Calculated properties

- CsBe4Sb3 in P4/mmm: GGA-PBEsol average DOS within approximately ±0.2 eV of the Fermi level 0.052 states/eV per atom, shear modulus (VRH average) 19.81 GPa, VRH-averaged elastic modulus E 50.47 GPa, c11 85.32 GPa, c12 15.42 GPa, c13 21.31 GPa
- GaAu2Mg2 in Immm: r2SCAN+D4 average DOS within approximately ±0.2 eV of the Fermi level 0.260 states/eV per atom
- Pd2Rh7Ni in C2, +1.6% biaxial strain parallel to (001): HSE calculated energy gap 0.00 eV
- Ge2SeTe in Cm: MACE-MPA-0 (machine-learned potential) (remark: doubtful: it includes the strain energy of another functional's geometry) total energy with respect to the R3m configuration with 40% unlike-atom pairs -10.56 meV/atom
- AlK3F6 in Fm-3m, relaxed from Fm-3m: HSE calculated Eg (direct) 8.557 eV
- Ge5Si7C4 in Pm, at 5 GPa: r²SCAN average DOS within approximately ±0.4 eV of the Fermi level 0.074 states/eV per atom
- ordered Cs0.5K0.5BaSb in P-6m2: GGA-PBEsol V/N 38.8 A^3/atom
- Ta3Mo5 in P4/mmm: EAM (force field) shear modulus (VRH average) 96.87 GPa, VRH-averaged elastic modulus E 255.1 GPa, c11 347.0 GPa, c12 174.0 GPa, c13 172.1 GPa, c33 357.2 GPa
- GaPbInF6 in P312: GGA-PBEsol V/N 18.3 A^3/atom
- CO2 in P42/mnm, at 3 GPa: HSE06+D3 (remark: doubtful: two programs disagree under rVV10) effective mass of electrons 0.75 m_0
- CuAg2PO4 in P1, +1.6% axial strain along [001] at fixed cross-section: ωB97X calculated Eg (direct) 7.248 eV
- VSc2PO8 in I-4m2, 6 GPa: HSE calculated Eg (direct) 4.584 eV; vs expt.: ScV0.5P0.5O4 (alloy, I41/amd) at ambient pressure: band gap 3.46 eV (295 K, diffuse reflectance)
- CsCl-type InLa in Pm-3m: PET-MAD-S 1.6 (machine-learned potential) V/N 30.5 A^3/atom
- BiTl2O5 in C2/c: r²SCAN a 11.54 Å, b 5.796 Å, unit-cell parameter c 7.805 Å, density ρ 9.487 g cm⁻³, mean NN distance 2.191 Å, angle β between the conventional lattice vectors a and c 110.6 °
- BeAs2 in C2/c, 12 GPa: GGA-PBEsol (remark: doubtful: the gap is so narrow that the bands may be inverted) effective mass of electrons 0.36 m_0
- Cr2B in I4/mcm: GGA-PBEsol (remark: doubtful) extinction coefficient k at 589 nm 3.893
- Au2Ag3Pd5Mg2 in Cm, 7.5 GPa: HSEsol calculated energy gap 0.00 eV
- HfGeO4 in Cmmm: GGA-PBEsol Debye temperature ΘD from the average sound velocity 569.6 K
- PtRb4As2 in R-3m, 4.5 GPa: r²SCAN V/N 33.3 A^3/atom
- C8H6N2O2Te4 in P-1, 1.5 GPa: HSE06+D3(BJ) V/N 12.6 A^3/atom
- Ni2In in Pnma, +1.5% uniaxial strain along [001]: r²SCAN average DOS within approximately ±0.4 eV of the Fermi level 0.752 states/eV per atom, energy relative to the unstrained structure 1.313 meV/atom, axial stress under uniaxial loading (tensile positive) 2.151 GPa
- ordered Ta0.5Nb0.5Mo in Pmmm, -3% biaxial strain parallel to (010): MACE-MPA-0 (machine-learned potential) V/N 16.3 A^3/atom
- rhombohedral MoLu6O12 in R-3: PBEsol0 calculated Eg (direct) 4.435 eV, shear modulus (VRH average) 75.55 GPa, VRH-averaged elastic modulus E 197.6 GPa, c11 265.3 GPa, c12 140.6 GPa, c13 106.4 GPa
- CrTi2MoN4 in R3m, on the lattice of CrTi2ZrN4: PBEsol+DMFT largest long-lived d-shell local moment in the paramagnetic state 2.116 Bohr magnetons, largest instantaneous d-shell magnetic moment 2.597 Bohr magnetons